DFT results

With DFT (PBEsol), we obtain for Mg2Cd5S5Se2 (Cm) a volume of 25.0 Å³ per atom.
Calculations on LiSb3O4Br2 (Amm2) with HSE06 hybrid DFT yield an electron effective mass of 0.54 electron masses.
With DFT (PBEsol), we obtain for CoIrPt4Al8 (C2/m) (-1.6% biaxial strain in the (010) plane) a density of states within about 0.4 eV of the Fermi level of 0.195 states/eV per atom, an energy relative to the unstrained cell of 7.991 meV/atom and a mean in-plane stress, positive in tension of -5.577 GPa.
Calculations on In3S4 (Fd-3m) (+1% uniaxial strain along [001]) with BLYP yield a density of states within about 0.4 eV of the Fermi level of 0.337 states/eV per atom.
Calculations on Mo4AgGeC2 (P-6m2) with MACE-MPA-0 (machine-learned potential) yield a volume of 13.4 Å³ per atom.
With BEEF-vdW, we obtain for C4N5S3 (P-1) (at 3 GPa) a density of states within about 0.4 eV of the Fermi level of 0.160 states/eV per atom.
Calculations on C3I3N3 (R-3c) with SevenNet-0+D3(BJ) (machine-learned potential) yield a volume of 20.0 Å³ per atom.
Calculations on InGaBi2 (P3m1) with MACE-MPA-0 (machine-learned potential) yield a formation energy of 0.03 eV per atom.
Calculations on Mo2CrRuN4 (P3m1) (P3m1 order with 4% unlike pairs) with optB86b-vdW (remark: doubtful: it includes the strain energy of another functional's geometry) yield an energy relative to the P-3m1 order with 18% unlike pairs of 20.60 meV/atom.
Calculations on MnCo5Ga2 (I4/mmm) (+2% biaxial strain in the (110) plane, other dimensions held) with DFT (PBEsol) yield a mean distance to the nearest neighbour of 2.470 Å, a shortest distance from Ga to its first shell of neighbours of 2.517 Å and a longest distance from Ga to its first shell of neighbours of 2.518 Å.
With TM, we obtain for TaPt4Ni4 (I4/mmm) (remark: doubtful: it includes the strain energy of another functional's geometry) a formation energy of -0.26 eV per atom.
Experiment gives WS2 (P63/mmc) a Young's modulus of 302.4 GPa (monolayer). With rev-vdW-DF2, we obtain for WS2 (Pa-3) a density of states within about 0.4 eV of the Fermi level of 1.030 states/eV per atom, a shear modulus (Hill average) of 58.98 GPa, a Young's modulus (Hill average) of 156.9 GPa, an energy relative to the trigonal prismatic (2H) structure of 657.3 meV/atom, a Poisson's ratio (Hill average) of 0.330 and a longitudinal speed of sound in a polycrystal of 5.382 km/s.
Calculations on CrHfF6 (I4/mmm) with CAM-B3LYP yield a calculated band gap of 7.12 eV.
Calculations on CaSiP2O8 (C2/c) (-3.6% uniaxial strain along [001]) with HSE06 hybrid DFT yield a calculated smallest direct gap of 8.004 eV.
Calculations on TaTiPtAl3 (P-3m1) (P-3m1 order with 62% unlike pairs) with vdW-DF3-opt1 (remark: doubtful: it includes the strain energy of another functional's geometry) yield an energy relative to the P63mc order of -6.228 meV/atom.
Experiment gives C18Br6 (Fdd2) at ambient pressure a volume of 19.28 Å³/atom (150 K, diffraction). Calculations on C18Br6 (Fdd2) (at 1.5 GPa) with HSE06+D3(BJ) yield a volume of 17.4 Å³ per atom.
With DFT (PBEsol), we obtain for La2NiSnO6 (P4/mmm) (at 3 GPa) a magnetic moment of 0.05 μB per atom.
With DFT (PBEsol), we obtain for RuCo4Ir3 (Pmmm) a magnetic moment of 0.45 μB per atom.
With HSE06 hybrid DFT, we obtain for NiPd5C2 (C2) a calculated band gap of 0.00 eV.
With r2SCAN meta-GGA, we obtain for Ni2AuIn (P4/mmm) (+0.75% biaxial strain in the (100) plane) a density of states within about 0.2 eV of the Fermi level of 0.305 states/eV per atom, a mean Fermi velocity of 3.954 10⁵ m/s, an energy relative to the unstrained cell of 0.953 meV/atom and a mean in-plane stress, positive in tension of 1.589 GPa.
Calculations on MnZnS2 (P3m1) (spins ferromagnetic) with DFT (PBEsol) yield a largest spin moment on one atom of 4.262 μB.
With r2SCAN meta-GGA, we obtain for CoPtNi6Si8 (Pm) a volume of 12.3 Å³ per atom.
Calculations on ordered Na0.5Li0.5In0.5Ga0.5S2 (C2) with r2SCAN meta-GGA yield an electron effective mass of 0.33 electron masses.
Calculations on Co3Ni2 (P4/mmm) with DFT (PBEsol) (remark: without LO-TO splitting) yield a highest zone-center phonon of 284 cm⁻¹.